* Bi₂KRbO₆ (R3), gap: HSE06, wavelength: 589, thickness: 500: r2SCAN with independent particles and HSE06's gap spread of the absorption onset energy E_onset between polarisations 0.33 eV, absorption coefficient at 589 nm 0.00 per μm, maximum theoretical power conversion efficiency (PCE) of a solar absorber layer 500 nm thick 6.0 %, high-frequency dielectric constant ε∞ in the independent-particle approximation 3.82
* YAlO3 (R-3c), gap: HSE06, wavelength: 589, thickness: 500: r2SCAN with independent particles and HSE06's gap spread of the absorption onset energy E_onset between polarisations 0.04 eV, absorption coefficient at 589 nm 0.00 per μm, high-frequency dielectric constant ε∞ in the independent-particle approximation 3.69, Abbe value 57.1 [experimental value: YAlO3 (orthorhombic distorted perovskite (Pbnm), Pnma): electronic permittivity 3.625 (single crystal, along b, 300 K, spectroscopic ellipsometry)]
* Ca₂PO₄I (Pbcm), gap: G0W0, wavelength: 589, thickness: 500: r2SCAN with independent particles and G0W0's gap spread of the absorption onset energy E_onset between polarisations 0.67 eV, absorption coefficient at 589 nm 0.00 per μm, maximum theoretical power conversion efficiency (PCE) of a solar absorber layer 500 nm thick 0.0 %, high-frequency dielectric constant ε∞ in the independent-particle approximation 3.25, Abbe value 52.9
* ZnKP (P6₃/mmc), gap: HSE06, wavelength: 589, thickness: 500: r2SCAN with independent particles and HSE06's gap spread of the absorption onset energy E_onset between polarisations 1.22 eV, absorption coefficient at 589 nm 2.71 per μm, maximum theoretical power conversion efficiency (PCE) of a solar absorber layer 500 nm thick 26.3 %, high-frequency dielectric constant ε∞ in the independent-particle approximation 6.75